| Compound | Space group | Method | Volume [Å³ per atom] | observed |
|---|---|---|---|---|
| tetragonal strontium silver scandium oxide Sr2AgScO4 | P4/mmm | DFT-r2SCAN | 16.8 | - |
| hexagonal tantalum molybdenum sulfide Ta3MoS8 | P6_3/mmc | r2SCAN+rVV10 | 19.1 | - |
| orthorhombic ordered GeSe0.5S0.5 | Pmc2_1 | HSE06+D3 | 22.4 | - |
| monoclinic lanthanum chromium oxide La2CrO6 | C2/c | DFT-r2SCAN | 14.2 | volume = 14.26 Å³/atom (diffraction) |
| tetragonal ordered Mg0.5Hg0.25Zn0.25S | I-42m | DFT-HSE06 | 22.7 | - |
| delta-Y2S3 | P21/m | DFT-r2SCAN | 23.9 | volume = 23.57 Å³/atom (293 K, diffraction) |
| TiGa | Pnma | DFT-r2SCAN | 16.3 | - |
| Ba3GaAs3 | Cmce | r2SCAN+rVV10 | 32.4 | Ba3GaAs3 (Pnma): volume = 32.41 Å³/atom (200 K, diffraction) |
| Ag2SbTe3 | Immm | r2SCAN+rVV10 | 26.4 | - |
| monoclinic TiGeSi | C2/c | DFT-r2SCAN | 14.9 | - |
| monoclinic calcium cadmium phosphide Ca2Cd2P3 | C2/m | DFT-r2SCAN | 22.3 | - |
| rhombohedral indium vanadium chloride InVCl3 | R-3 | r2SCAN+rVV10 | 26.4 | - |
| CdI2-type MnI2 | - | optB86b-vdW | 32.8 | - |
| trigonal bismuth titanium ruthenium oxide BiTiRuO6 | P312 | DFT-r2SCAN | 12.6 | - |
| monoclinic Ag2CdGeSe4 | Pc | r2SCAN+rVV10 | 26.0 | - |
| NbTe3 | Cmcm | optB86b-vdW | 26.4 | - |